Sc3Mn2Ga6 (Pnma): theory against experiment

Volume: calculated: DFT (r2SCAN) 16.78 Å³/atom | expt.: 16.56 Å³/atom (diffraction)